Within rev-vdW-DF2, Bi2OS2 [P4/nmm] is found to have a theoretical band gap of 0.91 eV. Experimentally, it has a band gap of 0.99 eV (tetragonal layered, CeOBiS2 type, powder, diffuse reflectance).

cubic trihafnium tetranitride was studied in r²SCAN+rVV10, where its theoretical band gap equals 1.34 eV. When it is measured, the band gap is 1.8 eV (cubic Th3P4 type, nearly direct; spectroscopy combined with theory, soft X-ray spectroscopy).

NdCdGa [P63mc] was studied in r2SCAN meta-GGA (remark: 4f levels left out), where its theoretical band gap equals 0.00 eV.

Within DD-RSH-CAM, Mg2Ti3O8 [P31c, No. 159] is found to have a theoretical band gap of 5.94 eV.

Within HSE06 hybrid DFT, BaSiN2 [Cmce, No. 64] is found to have a theoretical band gap of 4.12 eV. In experiments on it, the band gap is 4.1 eV (powder, diffuse reflectance).

Within HSE06 hybrid DFT, Bi2MoO6 [Pca2_1, No. 29] is found to have a theoretical band gap of 3.21 eV. In the lab, Bi2MoO6 (Pca21) shows an optical gap of 2.66 eV (powder, microspheres, Tauc plot).

Within evGW0, HgCd4S5 [R3m, No. 160] is found to have a theoretical band gap of 1.73 eV.

Within r²SCANh, LaZrSbO6 [P312, No. 149] is found to have a theoretical band gap of 4.93 eV.